DFT results

In<sub>4</sub>PBi<sub>3</sub> (P-43m, no. 215); PBEsol; volume: 34.4 Å³/atom
Pd<sub>2</sub>AuAgSn (P3m1, no. 156); PBEsol; density of states within about 0.2 eV of the Fermi level: 0.449 states/eV per atom; shear modulus (Hill average): 24.67 GPa; Young's modulus (Hill average): 69.52 GPa; elastic constant C11: 166.5 GPa; elastic constant C12: 121.3 GPa; elastic constant C13: 89.75 GPa
AlAs (P4<sub>2</sub>/mnm, no. 136); sX-LDA; calculated band gap: 1.76 eV; vs lab value: AlAs (F-43m): band gap = 2.15 eV (300 K)
Tl3InP2As2 (C2); HSE06; formation energy: 0.00 eV/atom
RbIrS<sub>2</sub> (P-3m1, no. 164); PBEsol; volume: 20.9 Å³/atom
Mg4STe3 (Cm), +1% biaxial strain in the (001) plane; r2SCAN; lattice constant a: 14.83 Å; lattice constant b: 4.471 Å; lattice constant c: 7.597 Å; density: 3.441 g/cm³; mean distance to the nearest neighbour: 2.635 Å; shortest distance from S to its first shell of neighbours: 2.477 Å
KMgCuSe<sub>2</sub> (P2/c, no. 13); r2SCAN+SOC; formation energy: -1.07 eV/atom
NaAgPtF<sub>6</sub> (P312, no. 149); LDA; formation energy: -1.77 eV/atom
LiAsF<sub>6</sub> (R-3, no. 148); PBEsol; lattice constant c: 13.19 Å; density: 3.318 g/cm³; mean distance to the nearest neighbour: 1.804 Å; vs lab value: a = 5.016, c = 13.028 Å (powder XRD)
Sc<sub>3</sub>InGa<sub>2</sub>N<sub>6</sub> (P3m1, no. 156), cell parameters taken from Sc<sub>3</sub>InAl<sub>2</sub>N<sub>6</sub>; r2SCAN+SOC; calculated smallest direct gap: 1.403 eV
Cu<sub>2</sub>CdHfSe<sub>2</sub>Te<sub>2</sub> (Fmm2, no. 42), -0.5% isotropic strain within the (001) plane; r2SCAN; volume: 27.0 Å³/atom
Rh<sub>2</sub>CuZn<sub>3</sub> (Cmmm, no. 65); HSE06; calculated band gap: 0.00 eV
CsRbCd2As2 (P-3m1); HSE06; volume: 34.1 Å³/atom
CaGa<sub>3</sub> (Pm-3m, no. 221); PET-OMat-S (machine-learned potential); volume: 20.7 Å³/atom
CuTl<sub>3</sub>Sb<sub>2</sub>Te<sub>2</sub> (P-4m2, no. 115); PBEsol; density of states within about 0.2 eV of the Fermi level: 0.161 states/eV per atom; shear modulus (Hill average): 14.91 GPa; Young's modulus (Hill average): 39.83 GPa; elastic constant C11: 63.30 GPa; elastic constant C12: 24.71 GPa; elastic constant C13: 33.93 GPa
HgSc4As4S (R3m, rhombohedral); r2SCAN+D3(BJ); calculated band gap: 1.68 eV
Sr2Al3 (Fdd2); vdW-DF3-opt2; volume: 27.5 Å³/atom
SrPtAl<sub>2</sub>Si (I4mm, no. 107); r2SCAN+rVV10; density of states within about 0.2 eV of the Fermi level: 0.344 states/eV per atom
Y2Mn3FeAl4C2 (Fmmm); PBEsol+DMFT; largest lasting moment of a d shell in the paramagnet: 0.895 μB; largest instantaneous moment of a d shell: 2.060 μB; mass enhancement of the quasiparticles: 1.917
MgYScAl (F-43m, no. 216); rSCAN; density of states within about 0.2 eV of the Fermi level: 0.593 states/eV per atom; mean Fermi velocity: 3.550 10⁵ m/s
Rb2VCl3F (Immm); PBEsol+SOC (remark: not the ground state); net magnetic moment: 0.43 μB/atom
Ba6InGaO10 (I-42m), +3% biaxial strain in the (001) plane; PBEsol; calculated band gap: 0.00 eV
MgIn<sub>2</sub>ZnF<sub>6</sub> (Fm-3m, no. 225); PBEsol; lowest optical phonon at the zone centre (negative if imaginary): 46.31 cm⁻¹; mean electronic relative permittivity: 3.896; long-wavelength refractive index (mean over directions): 1.974; birefringence (extraordinary less ordinary index): 0.000
Zr<sub>3</sub>S<sub>3</sub>Se<sub>2</sub>Te (Cm, no. 8), +1.5% isotropic strain within the (001) plane; r2SCAN+D3(BJ)-ATM; energy relative to the unstrained cell: 4.679 meV/atom; mean in-plane stress, positive in tension: 1.942 GPa
Ba<sub>2</sub>InO<sub>3</sub>F (P4/nmm, no. 129), +1% isotropic strain within the (001) plane; PBEsol; calculated band gap: 2.26 eV; vs lab value: unstrained Ba2InO3F (P4/nmm): band gap = 4.28 eV (powder, diffuse reflectance)
MgHgZn<sub>3</sub>Se<sub>5</sub> (R3m, no. 160); MACE-MPA-0 (machine-learned potential); shear modulus (Hill average): 19.49 GPa; Young's modulus (Hill average): 51.73 GPa; elastic constant C11: 76.80 GPa; elastic constant C12: 39.02 GPa; elastic constant C13: 30.99 GPa; elastic constant C33: 94.00 GPa
Y<sub>2</sub>RuNiZn (Imm2, no. 44), +2% isotropic strain within the (001) plane; PBEsol; lowest optical phonon at the zone centre (negative if imaginary): 90.71 cm⁻¹
SrLaPSe (R3m, no. 160); r2SCAN; volume: 29.6 Å³/atom
Au3Cu (Pm-3m); EAM (force field); volume: 15.7 Å³/atom; vs lab value: volume = 15.76 Å³/atom (diffraction)
ordered In<sub>2</sub>Se<sub>0.5</sub>S<sub>2.5</sub> (Cm, no. 8); HSE06+D3(BJ); formation energy: -0.76 eV/atom
Cd<sub>2</sub>YBiO<sub>6</sub> (R3, no. 146); PBEsol; calculated band gap: 1.07 eV
TaSbV<sub>2</sub>O<sub>10</sub> (Amm2, no. 38); TASK; calculated smallest direct gap: 2.505 eV